DFT results

| crystal | space group | theory | remark | volume per atom [Å^3/atom] | experimental value |
|---|---|---|---|---|---|
| cubic V4GaS8 | - | PET-OMat-S (machine-learned potential) | - | 17.7 | volume = 17.34 Å³/atom (diffraction) |
| FePt2Ni | P4/mmm | PET-OMat-S (machine-learned potential) | - | 13.6 | - |
| Cd2AsCl | P3m1, no. 156 | MACE-MPA-0+D3(BJ) (machine-learned potential) | doubtful: it relaxed to a cell whose proportions differ from the given one's by over 8% | 27.8 | - |
| ordered In0.75Ga0.25P0.5Sb0.5 | Fmm2, no. 42 | SevenNet-l3i5 (machine-learned potential) | - | 29.6 | - |
| cubic calcium titanium trioxide | Pm-3m, no. 221 | rigid-ion Morse (force field) | - | 11.4 | CaTiO3 (Pnma): volume = 11.18 Å³/atom (diffraction) |
| ordered MgS0.8Te0.2 | R-3m, no. 166 | MACE-MPA-0 (machine-learned potential) | - | 19.3 | - |
| GaAl2P2As | P3m1, no. 156 | PBEsol | - | 21.1 | - |
| aluminum orthoniobate (AlNbO4) | Cmmm, no. 65 | PBE | - | 10.6 | - |